First-principles data

formula & space group & case & method & remark & result & experiment \\
\hline
Sn$_3$Cd & No. 139 & - & MACE-MPA-0 (machine-learned potential) & - & formation energy 0.06 eV/atom & - \\
Sn$_3$NiCo$_2$ & No. 12 & - & DFT (PBEsol) & - & volume 15.8 Å³/atom & - \\
AlInN$_2$ & No. 156 & - & evGW0@r²SCAN & - & calculated band gap 2.16 eV & Al0.5In0.5N (alloy, wurtzite, P63mc): optical gap = 2.56 eV (film, sputtered on sapphire, degenerate n-type 10^20-10^21 cm-3, Burstein-Moss shifted) \\
BaKSb & No. 216 & - & PBEsol+D3(BJ) & - & volume 42.6 Å³/atom & - \\
Al$_2$Ni & No. 63 & - & HSE06 hybrid DFT & - & calculated band gap 0.00 eV & - \\
Cs$_2$SiAs$_2$ & No. 72 & - & DFT (PBEsol) & - & static dielectric constant 10.7 & - \\
Pb6SiO8 & F-43m & on the lattice of Sn6SiO8 & DFT (PBEsol) & - & median energy of the optical transitions 5.007 eV & - \\
CaBa$_4$Se$_5$ & No. 166 & - & r²SCAN+SOC & - & calculated smallest direct gap 2.501 eV & - \\
MoTiGeC$_3$ & No. 156 & +1.6% biaxial strain in the (0001) plane, other dimensions held & r2SCAN meta-GGA & - & lowest optical phonon at the zone centre (negative if imaginary) 65.25 cm⁻¹ & - \\
Al$_3$CuRu$_2$W$_2$ & No. 99 & - & HSE12s+SOC & - & density of states within about 0.2 eV of the Fermi level 0.539 states/eV per atom & - \\
In$_3$BP$_4$ & No. 115 & - & revTPSS & - & volume 21.8 Å³/atom & - \\
InZnTiHf & No. 99 & - & HSE06 hybrid DFT & - & volume 18.5 Å³/atom & - \\
HgScOSe & C2/m & - & MACE-MPA-0 (machine-learned potential) & doubtful: it relaxed to a cell whose proportions differ from the given one's by over 8% & volume 20.5 Å³/atom & - \\
Na$_2$RbSbO$_4$ & No. 121 & - & DFT-LDA & - & static dielectric constant 6.4 & - \\
SnSe2 & R-3m & at 3 GPa & rVV10 & without LO-TO splitting & highest zone-center phonon 228 cm-1 & - \\
V2MoN3 & R32 & - & DFT-LDA & doubtful: it includes the strain energy of another functional's geometry & energy of mixing from MoN and VN in the P-6m2 structure -40.66 meV/atom & - \\
TiHfSi$_2$O$_8$ & No. 119 & on the lattice of HfSnSi2O8 & r²SCAN0+SOC & - & calculated smallest direct gap 5.286 eV & - \\
Zn$_2$IrSr & No. 160 & -4.5% biaxial strain in the (0001) plane, other dimensions held & r2SCAN meta-GGA & without LO-TO splitting & highest zone-center phonon 285 cm-1 & - \\
Zn$_2$AuBa & No. 160 & on the lattice of BaCuZn2 & HSE06 hybrid DFT & - & calculated band gap 0.00 eV & - \\
Rb2Cu2HfS4 & C222 & +3% uniaxial strain along [001] & DFT (PBEsol) & - & lowest optical phonon at the zone centre (negative if imaginary) 53.15 cm⁻¹ & - \\
CaF2-type NiSi$_2$ & - & +0.75% biaxial strain in the (110) plane & GFN1-xTB (tight binding) & - & volume 15.0 Å³/atom & unstrained NiSi2 (Fm-3m): volume = 13.17 Å³/atom (diffraction) \\
BiLuO$_3$ & No. 161 & - & rVV10 & - & volume 15.5 Å³/atom & - \\
Ga$_3$Ru$_2$ & No. 139 & - & r2SCAN meta-GGA & - & volume 13.8 Å³/atom & - \\
SnAlTi$_6$ & No. 123 & - & PET-OMAD-S (machine-learned potential) & without LO-TO splitting & highest zone-center phonon 302 cm-1 & - \\